DFT results

MgGeO₃ (P4mm, #99) by GW (G0W0@LDA) → computed smallest direct gap 4.508 eV; vs lab value: MgGeO3 (Pbca): optical gap = 5.68 eV (polycrystal, 295 K, diffuse reflectance)
MoWS₄ (P-6m2, #187), -2% biaxial strain parallel to (0001) by PBE0@PBE → computed smallest direct gap 3.208 eV; vs lab value: unstrained Mo0.5W0.5S2 (alloy, P63/mmc): smallest direct gap = 1.86 eV (300 K, A exciton transition energy, exciton binding not added)